Computed values

- Cs2CaCdF6 (Fm-3m): r2SCAN, at 300 K with vibrations V(300 K) from r2SCAN with phonon contributions 18.49 Å³/atom
- ordered Na₀.₂₅Li₂.₇₅P (#221): r2SCAN+rVV10, at 300 K with vibrations V(300 K) from r2SCAN with phonon contributions 14.08 Å³/atom
- ZnCo₂O₄ (zinc cobaltite) (#91): r2SCAN, at 300 K with vibrations V(300 K) from r2SCAN with phonon contributions 9.87 Å³/atom
- ScSbO₄ (#14): r2SCAN, at 300 K with vibrations V(300 K) from r2SCAN with phonon contributions 11.92 Å³/atom
- Mg₃BeSi₂O₈ (#146): r2SCAN, at 300 K with vibrations V(300 K) from r2SCAN with phonon contributions 11.40 Å³/atom
- zinc-blende magnesium sulphide: r2SCAN, at 300 K with vibrations V(300 K) from r2SCAN with phonon contributions 22.87 Å³/atom [measured: MgS (Fm-3m): volume 17.61 Å³/atom (diffraction)]
- EuCuIn₄ (#63): r2SCAN, at 300 K with vibrations V(300 K) from r2SCAN with phonon contributions 23.92 Å³/atom [measured: volume 23.38 Å³/atom (diffraction)]
- ordered BaHf₀.₅Zr₀.₅O₃ (#225): r2SCAN, at 300 K with vibrations V(300 K) from r2SCAN with phonon contributions 14.84 Å³/atom
- AgZn₃ (#62): r2SCAN, at 300 K with vibrations V(300 K) from r2SCAN with phonon contributions 15.21 Å³/atom
- fully lithiated graphite (LiC₆): r2SCAN+rVV10, at 300 K with vibrations V(300 K) from r2SCAN with phonon contributions 8.51 Å³/atom
- Rb₂Ba₂Mg₇Ga₄F₂₄ (#227): r2SCAN, at 300 K with vibrations V(300 K) from r2SCAN with phonon contributions 14.02 Å³/atom
- YAgO₂ (#166): r2SCAN, at 300 K with vibrations V(300 K) from r2SCAN with phonon contributions 16.60 Å³/atom